DFT results

| Formula | Space group | Case | Functional | Cell volume per atom [Å3/atom] | measured |
|---|---|---|---|---|---|
| InGa2Al3P6 | Cm | +1.6% uniaxial strain along [001] | GFN1-xTB (tight binding) | 22.5 | - |
| TiO2 | C2221, orthorhombic | - | rigid-ion Morse (force field) | 23.3 | TiO2 (P42/mnm): volume = 10.39 Å³/atom (diffraction) |
| BaSrTi2O6 | Pmm2, orthorhombic | - | PBEsol | 12.3 | - |
| Ba2PbTiO6 | Fm-3m, cubic | at 5 GPa | PET-OMat-S+D3(BJ) (machine-learned potential) | 13.9 | - |
| LiBaP | P-62m, hexagonal | (0001) plane strained biaxially by +2.4% | PBEsol | 25.6 | - |
| zinc-blende InP | F-43m | +1% biaxial strain in the (001) plane | MACE-MPA-0 (machine-learned potential) | 26.9 | unstrained InP (F-43m): volume = 25.03 Å³/atom (diffraction) |
| GdYbAl2O6 | P-3m1, trigonal | at 10 GPa | CHGNet 0.3.0+D3(BJ) (machine-learned potential) | 11.2 | - |
| Zr3C2 | R3m, rhombohedral | - | LDA | 15.0 | - |